First-principles data

BeSe (P-3m1) / r2SCAN+rVV10 / mean atomic volume 18.5 A^3/atom
Nb3Au (Pm-3n), +3% biaxial strain in the (111) plane / r2SCAN+SOC / DOS near EF (about ±0.2 eV) 1.337 states/eV per atom / strain energy 19.53 meV atom⁻¹ / mean biaxial stress (tension positive) 6.016 GPa
RuGe2 (C2/m) / r2SCAN / minimum optical phonon frequency ω_min at the Γ point (imaginary modes negative) 123.4 cm⁻¹
GaAl2Sb3 (P3m1), at 4 GPa / r2SCAN / relative change in volume ΔV/V0 -6.102 %
LaYH4 (P4/mmm), superlattice period 1 + 1 / HISS / DOS near EF (about ±0.4 eV) 0.219 states/eV per atom / G_VRH 52.03 GPa / Young's modulus (Voigt–Reuss–Hill average) 127.5 GPa / VRH Poisson's ratio 0.225 / vL (polycrystal) 5.506 km s⁻¹ / polycrystalline transverse sound velocity 3.280 km s⁻¹
Pd2Cu2InSn (I4mm) / r2SCAN+rVV10 / heat of formation -0.26 eV per atom
Fr2Na3Br2Cl3 (Cm) / r2SCAN / mean high-frequency relative permittivity 2.542 / directionally averaged long-wavelength refractive index 1.595
SrCaAlNbO6 (F-43m) / vdW-DF-cx / heat of formation -3.29 eV per atom
Ba2Sr2Ag (P4/mmm) / PET-OMat-S (machine-learned potential) / bulk elastic modulus 14 GPa
LiAg2SbS4 (I-4), under uniaxial strain of +0.5% in the [110] direction / r2SCAN (remark: without LO-TO splitting) / highest optical phonon frequency at Γ 364 cm⁻¹
Sr2PdPt (R3m) / r2SCAN / heat of formation -0.64 eV per atom
A15 Ti3Pt, -2% biaxial strain parallel to (111) / PBEsol+DMFT / largest screened d-shell local moment in the paramagnetic phase 0.189 Bohr magnetons / largest unscreened (instantaneous) d-shell local moment 1.641 Bohr magnetons / quasiparticle mass enhancement 1/Z 1.196
Si4CGe3 (Amm2) / GFN1-xTB (tight binding) / minimum optical phonon frequency ω_min at the Γ point (imaginary modes negative) -67.18 cm⁻¹
Ni5Cu (P4/mmm) / r2SCAN / heat of formation 0.02 eV per atom
LaYV2O8 (I-4m2) / PBEsol / mean atomic volume 14.0 A^3/atom
BeZnS2 (P-4m2) / OFR2 / average electron effective mass 0.42 m0
TiCu2Al3 (P4/mmm) / PET-OMat-S (machine-learned potential) / mean atomic volume 14.2 A^3/atom
PdPt2Sn4 (Cm) / r2SCAN / mean separation ⟨d⟩ between palladium and its 8 closest neighbors 2.812 Å / mean separation ⟨d⟩ between platinum and its 8 closest neighbors 2.800 Å
SrCa2NSb (P4/mmm) / GAM / minimum optical phonon frequency ω_min at the Γ point (imaginary modes negative) 81.67 cm⁻¹
LaAgCdSb2 (P3m1) / PBEsol / heat of formation -0.53 eV per atom
Ti2VMoN2 (Imm2) / LDA (remark: doubtful: it includes the strain energy of another functional's geometry) / heat of formation -1.23 eV per atom
YGa (Cmcm) / r2SCAN / unit-cell parameter a 4.342 Å / b-axis lattice constant 10.84 Å / unit-cell edge length c 4.065 Å / density 5.508 g/cc / mean nearest-neighbour (NN) spacing 2.827 Å / mean separation ⟨d⟩ between gallium and its 2 closest neighbors 2.603 Å; vs expt.: a = 4.302, b = 10.86, c = 4.073 Å (diffraction, on the paper's own axes)
Y3NiAg2 (C2/m) / PBEsol / DOS near EF (about ±0.4 eV) 0.728 states/eV per atom / max. Γ phonon freq. (computed cell) 176.0 cm⁻¹
HfZr2Cu (P4/mmm), -0.8% biaxial strain in the (001) plane / PBEsol / mean atomic volume 19.2 A^3/atom
La2TiNbGe2 (P-4m2) / PBEsol / minimum optical phonon frequency ω_min at the Γ point (imaginary modes negative) 74.59 cm⁻¹
ScNi3B2 (P6/mmm) / MACE-MPA-0 (machine-learned potential) / mean atomic volume 10.5 A^3/atom
Ti2CuAl8 (P4/mmm) / HSE06 (remark: doubtful: it includes the strain energy of another functional's geometry) / heat of formation -0.29 eV per atom
CaAg2In (Fm-3m) / r2SCAN / mean atomic volume 21.5 A^3/atom
ordered SnCdS0.5TeSe0.5 (Pm) / rVV10 (remark: without LO-TO splitting) / highest optical phonon frequency at Γ 160 cm⁻¹
AgIF6 (Fm-3m) / rMGGAC / calculated Eg 2.37 eV
HgAsOSe (C2) / WC / heat of formation -0.42 eV per atom
Heusler NbCo2Al (Fm-3m), -0.8% biaxial strain parallel to (001) / MACE-MPA-0 (machine-learned potential) / minimum optical phonon frequency ω_min at the Γ point (imaginary modes negative) 148.0 cm⁻¹